Simulation summary

| Compound | Symmetry | Case | Method | Remark | Result | measured |
|---|---|---|---|---|---|---|
| B2 TiRu | Pm-3m | - | r2SCAN | - | mean density of states in a window of roughly ±0.2 eV centred on E_F 0.232 states/eV per atom; mean Fermi velocity ⟨v_F⟩ 6.952 10⁵ m/s; arithmetic mean of the Voigt and Reuss shear moduli 119.0 GPa; Young's modulus E in the Hill approximation 304.7 GPa; stiffness matrix element C11 456.1 GPa; stiffness matrix element C12 118.3 GPa | - |
| γ''-NbNi3 | I4/mmm | +2% uniaxial strain along [001] | PBEsol | - | mean atomic volume 12 Å³/atom | unstrained NbNi3 (I4/mmm): volume 12.14 Å³/atom (diffraction) |
| NaAg2VS3Se | Cm | - | PBEsol | - | E_f -0.6 eV atom⁻¹ | - |
| Sc3RhGaAl2SnGe | Imm2 | - | r2SCAN+rVV10 | doubtful: it includes the strain energy of another functional's geometry | E_f -0.8 eV atom⁻¹ | - |
| AgCd2GaSe4 | Cm | -1% biaxial strain in the (010) plane | BLYP | - | mean atomic volume 30 Å³/atom | - |
| Fe2S3N | Cc | - | PET-OMat-S (machine-learned potential) | - | polycrystalline transverse sound velocity 4.795 km/s; θ_D from elastic constants 689.8 K | - |
| K2VCl3F | Immm | spins ferromagnetic | HSE12s | - | net spin moment 0.4 Bohr magnetons per atom | - |
| Zr3S2Te2Se2 | P1 | P1 order with 40% unlike pairs | HSE06+D3(BJ) | doubtful: it includes the strain energy of another functional's geometry | energy relative to the P1 ordering with 67% unlike pairs -0.708 meV atom⁻¹ | - |
| YScCu2O4 | P-3m1 | - | SevenNet-l3i5 (machine-learned potential) | - | bulk elastic modulus 114 GPa | - |
| tetragonal MgF2 | - | +3% biaxial strain in the (110) plane | LDA | - | elastic strain energy 15.21 meV atom⁻¹; average in-plane stress (tensile positive) 7.040 GPa | - |
| Ir3CuAl6 | P3m1 | - | rev-vdW-DF2 | - | mean density of states in a window of roughly ±0.2 eV centred on E_F 0.401 states/eV per atom | - |
| MgPb2SnS4 | C2/m | - | LDA | doubtful: the gap is so narrow that the bands may be inverted | electron effective mass m* 0.24 m₀ | - |
| Pt2ZnSi2 | C2/m | - | LDA | - | E_f -0.5 eV atom⁻¹ | - |
| ReSSe | Pm | - | rev-vdW-DF2 | - | mean atomic volume 19 Å³/atom | - |
| Sr2FeNbO6 | C2/m | +2.4% uniaxial strain along [010], other dimensions held | HSE06 | not the ground state | net spin moment 0.5 Bohr magnetons per atom | - |
| Ba4SrMgN2Bi2 | Cmmm | - | PBEsol | - | mean atomic volume 30 Å³/atom | - |
| Sr3Ga3Ge2TaO14 | P321 | - | HSE06 | - | theoretical bandgap energy 5.4 eV | - |
| Lu2ScAuO6 | P-1 | on the lattice of Lu2ScCuO6 | r2SCAN | - | average nearest-neighbour interatomic distance 2.048 angstrom; mean bond length between the Au site and its 4 nearest neighbours 1.972 angstrom | - |
| CoCu6Al7 | P2/m | -1.5% biaxial strain in the (001) plane | HSE06 | - | mean atomic volume 13 Å³/atom | - |
| Au6In2Ag | C2/m | - | PET-MAD-S 1.6 (machine-learned potential) | - | mean atomic volume 19 Å³/atom | - |
| LiRuC2O6 | R-3 | - | WC | - | mean density of states in a window of roughly ±0.2 eV centred on E_F 0.443 states/eV per atom; degree of spin polarisation around E_F -98.92 %; largest local magnetic moment (spin contribution) 0.788 μ_B | - |
| CaAl2As2 | R-3m | - | LDA | doubtful: it includes the strain energy of another functional's geometry | E_f -0.7 eV atom⁻¹ | - |
| LaMnP2 | R-3m | - | PBEsol | - | net spin moment 0.5 Bohr magnetons per atom | - |
| Pd7Al3 | C2/m | - | SevenNet-l3i5 (machine-learned potential) | - | mean atomic volume 15 Å³/atom | - |
| MnV5B8 | C2 | -1.5% biaxial strain in the (100) plane | PBEsol | - | longest B bond length in the first coordination shell 1.745 angstrom; out-of-plane strain ε_⊥ for the (100) orientation 0.450 % | - |
| CsSrP | P4/nmm | - | HSE06 | - | stiffness matrix element C33 34.79 GPa; stiffness matrix element C44 4.34 GPa; Poisson's ratio ν_H in the Hill approximation 0.307; isotropic aggregate V_P 3.029 km/s; polycrystalline transverse sound velocity 1.598 km/s; θ_D from elastic constants 156.7 K | - |
| Hf4InSn | Cmmm | - | HSE12s | - | theoretical bandgap energy 0.0 eV | - |
| NaCaLuH6 | P-6 | +0.8% biaxial strain in the (11-20) plane | r2SCAN+rVV10 | doubtful | hole effective mass m_h* harmonically averaged over directions 1.393 m₀ | - |
| coesite (SiO2) | C2/c | - | mBJ | - | electron effective mass m* 0.53 m₀ | SiO2 (amorphous): electron mass 0.5 m_e (film, tunnelling effective mass, thermally grown thin oxide, Fowler-Nordheim tunnelling) |
| CuZnAs | P6_3mc | - | PBEsol | - | mean atomic volume 18 Å³/atom | - |
| RaSrCaFeS6 | F-43m | spins alternating (001) planes | r2SCAN | doubtful: it includes the strain energy of another functional's geometry | ΔE relative to the FM-initialized calculation 6.74 meV per Fe atom | - |
| Co3Ni3Cu2 | Pmn2_1 | +1.5% shear strain between [010] and [100] | PBEsol | - | mean density of states in a window of roughly ±0.4 eV centred on E_F 1.148 states/eV per atom; degree of spin polarisation around E_F -65.33 %; largest local magnetic moment (spin contribution) 1.647 μ_B; elastic strain energy 0.571 meV atom⁻¹; stress in shear 1.149 GPa | - |